rock-salt scandium phosphide in No. 225 by GGA-PBEsol -> Poisson's ratio (Hill average) 0.238, longitudinal speed of sound in a polycrystal 7.441 km/s, transverse speed of sound in a polycrystal 4.363 km/s, elastic Debye temperature 548.2 K
antifluorite potassium selenide in No. 225, at 1 GPa by GGA-PBEsol -> Poisson's ratio (Hill average) 0.323, longitudinal speed of sound in a polycrystal 3.671 km/s, transverse speed of sound in a polycrystal 1.879 km/s, elastic Debye temperature 191.9 K
Mg2Pb in Fm-3m by GGA-PBEsol -> Poisson's ratio (Hill average) 0.256, longitudinal speed of sound in a polycrystal 3.606 km/s, transverse speed of sound in a polycrystal 2.065 km/s, elastic Debye temperature 229.0 K; vs experiment: Poisson's ratio = 0.21, Debye temperature = 244 K
cesium hexachlorogermanate in No. 225 by GGA-PBEsol -> Poisson's ratio (Hill average) 0.272, longitudinal speed of sound in a polycrystal 2.410 km/s, transverse speed of sound in a polycrystal 1.349 km/s, elastic Debye temperature 144.6 K
antifluorite Mg2Sn in Fm-3m by GGA-PBEsol -> Poisson's ratio (Hill average) 0.231, longitudinal speed of sound in a polycrystal 4.766 km/s, transverse speed of sound in a polycrystal 2.818 km/s, elastic Debye temperature 315.6 K; vs experiment: Debye temperature = 340 K (from elastic constants, from measured elastic constants)
IrAsSe in No. 198 by GGA-PBEsol -> Poisson's ratio (Hill average) 0.248, longitudinal speed of sound in a polycrystal 5.373 km/s, transverse speed of sound in a polycrystal 3.111 km/s, elastic Debye temperature 396.0 K
rock-salt CaTe in Fm-3m by GGA-PBE -> Poisson's ratio (Hill average) 0.238, longitudinal speed of sound in a polycrystal 4.031 km/s, transverse speed of sound in a polycrystal 2.364 km/s, elastic Debye temperature 244.1 K
cubic diamond (carbon), at 6 GPa by GGA-PBEsol -> Poisson's ratio (Hill average) 0.087, longitudinal speed of sound in a polycrystal 18.20 km/s, transverse speed of sound in a polycrystal 12.24 km/s, elastic Debye temperature 2247 K; vs experiment: C (diamond, Fd-3m) at ambient pressure: Poisson's ratio = 0.07 (298 K), longitudinal speed of sound = 18200 m/s (natural diamond), transverse speed of sound = 12300 m/s, Debye temperature = 1860 K